Q: What does hybrid DFT (HSE06) give for RbIrSbO6 (space group P312) (+5.4% shear strain between [11-20] and [0001])?
A: The largest local magnetic moment (spin contribution) is 1.563 Bohr magnetons.

Task: estimate the DFT (LDA) result for InPd3Sn2 (space group P6/mmm, #191).
Answer: D(E) averaged from about 0.2 eV below to about 0.2 eV above EF 0.287 states/eV per atom

Q: What does DFT-PBEsol give for AuPdS4V2 (space group P312, #149)?
A: The D(E) averaged from about 0.4 eV below to about 0.4 eV above EF is 0.438 states/eV per atom and the total energy with respect to the P-3m1-ordered phase is 0.756 meV per atom.

Q: What does DFT-PBEsol give for CGaNb2 (space group R-3m, #166)?
A: The elastic tensor component C13 is 124.9 GPa, the elastic tensor component C33 is 274.2 GPa, the elastic tensor component C44 is 64.92 GPa, the νH is 0.299, the polycrystalline longitudinal elastic wave velocity vl is 6.138 km s⁻¹ and the aggregate shear-wave velocity VS is 3.286 km s⁻¹.

Task: estimate the vdW-DF-C09 result for CoNiSi (space group P4/nmm, #129) (remark: doubtful: it includes the strain energy of another functional's geometry).
Answer: enthalpy of formation -0.38 eV per atom

Task: estimate the DFT (r2SCAN) result for CoNiCu (space group P4/nmm).
Answer: net spin moment 0.79 μB per atom

Q: What does r²SCAN+D3(BJ) give for C4H6N2S2Sn (space group Pmmn, #59) (at 1 GPa)?
A: The mean atomic volume is 12.7 Å³ per atom.
Experimentally, C4H6N2S2Sn (Pmmn) at ambient pressure has a volume of 13.92 Å³/atom (174 K, diffraction).

Q: What does SCAN0 give for Cd5MgSeTe5 (space group P3m1, #156)?
A: The computed lowest direct bandgap is 2.389 eV.

Task: estimate the PET-OMat-S (machine-learned potential) result for Co3Ir3Ta2 (space group Pm, #6).
Answer: mean atomic volume 13.7 Å³ per atom

Task: estimate the DFT-PBEsol result for CuS (space group R3m, #160).
Answer: mean atomic volume 16.8 Å³ per atom
In the lab, CuS (P63/mmc) shows a volume of 16.82 Å³/atom (55 K, diffraction).

Q: What does DFT (r2SCAN) give for PdSn2Y (space group P4/nmm, #129)?
A: The enthalpy of formation is -0.71 eV per atom.

Q: What does rVV10 give for C11H15CuCl2N2O2 (space group P1, #1) (remark: doubtful: the cell isn't fully relaxed)?
A: The mean atomic volume is 9.7 Å³ per atom.